orthorhombic Mn<sub>2</sub>Mo<sub>2</sub>Cr<sub>3</sub>Ru (space group Pmmm, #47), 9 GPa; PBEsol; magnetic moment per atom: 0.31 μ_B/atom
orthorhombic TaNb<sub>2</sub>MoS<sub>8</sub> (space group Pmm2, #25), 1 GPa; rev-vdW-DF2; cell volume per atom: 18.6 A^3/atom
trigonal ReSnS<sub>2</sub>Se<sub>2</sub> (space group P-3m1, #164); HSE06 (remark: doubtful: it includes the strain energy of another functional's geometry); formation energy per atom: -0.22 eV atom⁻¹
ZnInPTe (space group R3m); PET-OMAD-S (machine-learned potential); elastic stiffness coefficient c<sub>44</sub>: 20.55 GPa; isotropic Poisson ratio (VRH): 0.298; polycrystalline longitudinal sound velocity: 4.134 km/s; polycrystalline transverse sound velocity: 2.217 km/s; Debye temperature from elastic wave velocities: 246.8 K
monoclinic ordered GaCl<sub>0.5</sub>Br<sub>2.5</sub> (space group Pm, #6); evGW0@r2SCAN (remark: doubtful: differences from other cells or methods may come from unequal k-meshes, smearings or other settings); calculated smallest direct gap: 6.826 eV
monoclinic sulfur (S) (space group C2/c, #15), 4 GPa; PET-OMAD-S+D3(BJ) (machine-learned potential) (remark: doubtful: it relaxed to a cell whose proportions differ from the given one's by over 8%); cell volume per atom: 18.8 A^3/atom [measured: S (Fddd) at ambient pressure: volume = 26.15 Å³/atom (293 K, diffraction)]
Sc4ZnCuGa2 (space group P4/mmm); SevenNet-0 (machine-learned potential) (remark: without LO-TO splitting); highest Γ-point phonon frequency: 193 1/cm
C6H11NSe5 (space group P1); r2SCAN+D3(BJ); cell volume per atom: 12.7 A^3/atom
Cu2InGaS4 (space group I-42m), at 1.5 GPa; r²SCAN; calculated smallest direct gap: 0.679 eV
tetragonal Pd<sub>7</sub>Al (space group I4/mmm, #139), ε<sub>biax</sub> = -0.8% in the (001) plane; r²SCAN; a: 3.857 angstrom; unit cell dimension c: 15.78 angstrom; ρ: 10.92 g/cm³; mean nearest-neighbour (NN) spacing: 2.717 angstrom; min. Pd–1NN distance: 2.713 angstrom; longest Pd–neighbour distance in the first coordination sphere: 2.815 angstrom
C6H12N2S4 (space group P-1); rVV10; lowest zone-center optical phonon frequency (negative if imaginary): 70.67 1/cm; strong-absorption edge at α = 10 × 10⁴ cm⁻¹: 1.091 eV; R(589 nm): 18.08 %; refractive index n (λ = 589 nm): 2.182; imaginary part of the refractive index at 589 nm: 0.728; refractive index n (λ = 193 nm): 2.024
CaSnI4 (space group C2/m); rev-vdW-DF2; ρ: 4.551 g/cm³; mean nearest-neighbour (NN) spacing: 3.145 angstrom; a: 15.89 angstrom; length of lattice vector b: 4.475 angstrom; unit cell dimension c: 7.832 angstrom; cell angle beta (conventional cell): 119.2 degrees
tetragonal CrRhPtPd (space group P4mm, #99), ε<sub>biax</sub> = -1.5% in the (100) plane; r²SCAN; unit cell dimension c: 7.619 angstrom; ρ: 13.57 g/cm³; mean nearest-neighbour (NN) spacing: 2.627 angstrom; min. Pd–1NN distance: 2.673 angstrom; longest Pd–neighbour distance in the first coordination sphere: 2.811 angstrom; perpendicular strain ε<sub>⊥</sub> along the (100) normal: 1.009 %
tetragonal WPd<sub>4</sub> (space group I4/m, #87); EV93 (remark: doubtful: the average over energy may be far from the value at the Fermi level itself, and can even change the other way); mean density of states in a window of roughly ±0.2 eV centred on E<sub>F</sub>: 0.750 states/eV per atom
monoclinic Hf<sub>2</sub>Nb<sub>2</sub>B<sub>3</sub> (space group C2/m, #12), in the unit cell of Hf<sub>2</sub>Nb<sub>2</sub>C<sub>3</sub>; r²SCAN; mean density of states in a window of roughly ±0.2 eV centred on E<sub>F</sub>: 0.423 states/eV per atom
tetragonal UPdSb<sub>2</sub> (space group P4/nmm, #129); HSE06 (remark: not the ground state); magnetic moment per atom: 0.53 μ_B/atom